Computed values

formula; symmetry; system; method; remark; theoretical band-gap energy [eV]; experiment
Ta4V; I4/m, no. 87; -; DFT (r2SCAN); -; 0.00; -
C14H24N2NiO15P4; C2/c, no. 15; at a pressure of 2 GPa; mBEEF; -; 3.06; -
TiMoRu2; P4/mmm, no. 123; +1.6% (100) biaxial strain; AM05; -; 0.00; -
wurtz-kesterite copper zinc silicon sulfide; -; -; vdW-DF-cx; -; 1.97; Cu2ZnSiS4 (orthorhombic, wurtzite-derived, Pmn21): band gap = 2.94 eV
Hf3Zr3Ge2Si; P-62m, no. 189; -; r²SCAN+rVV10; -; 0.00; -
Fe5Co2Pd; I-4m2, no. 119; +1% (001) biaxial strain; DFT (r2SCAN); -; 0.00; -
iodine pentafluoride; Cmc21, no. 36; -; HSE06+D3; -; 6.57; -
C4S6; P21/c, no. 14; -3% (010) biaxial strain; r²SCAN+D3(BJ); -; 1.82; -
CdSnZnSe3; P3m1, no. 156; -; hybrid DFT (HSE06); -; 0.00; -
Ga2Al2N3P; R3m, no. 160; -; LAK; -; 0.00; -
Ga3AlN2As2; Pm, no. 6; +2% (001) biaxial strain; DFT (PBEsol); -; 0.00; -
lanthanum bromide; R-3, no. 148; -; HSE12; -; 5.70; LaBr3 (P63/m): band gap = 5.9 eV
germanium diselenide; P3121, no. 152; -; WC; -; 0.78; GeSe2 (amorphous): optical gap = 2.2 eV (optical absorption)
B2SbAs; Cm; -; GLLB-SC; -; 0.89; -
C7H3F2As; P21/m, no. 11; -; r²SCAN+D3(BJ); -; 2.36; -
CuAsN2; I-42d, no. 122; -; DFT (r2SCAN); doubtful: the gap is so narrow that the bands may be crossed or inverted; 0.11; -
Ba2CN2H2; P-3m1, no. 164; -; DFT (r2SCAN); doubtful: two programs disagree under PBEsol; 3.23; -
TaRu4Au; F-43m; on the lattice of TaFe4Au; hybrid DFT (HSE06); -; 0.00; -
YSc2Hf3N6; C2/m, no. 12; +2% (010) biaxial strain; BEEF-vdW; -; 0.00; -
CaNi2Pd2Ga6; Amm2, no. 38; -; hybrid DFT (HSE06); -; 0.00; -
CoRuAs2; P21/m, no. 11; using the CoRuP2 cell parameters; PBEsol+DMFT; -; 0.00; -
Zn4HfGeO8; C2/m; -; hybrid DFT (HSE06); -; 3.27; -
Zr2NbSe3Te3; P3m1; -; rev-vdW-DF2; -; 0.00; -
Cu2GeSTe2; Imm2, no. 44; shear strain of +0.75% between the [100] and [010] directions; hybrid DFT (HSE06); -; 0.00; -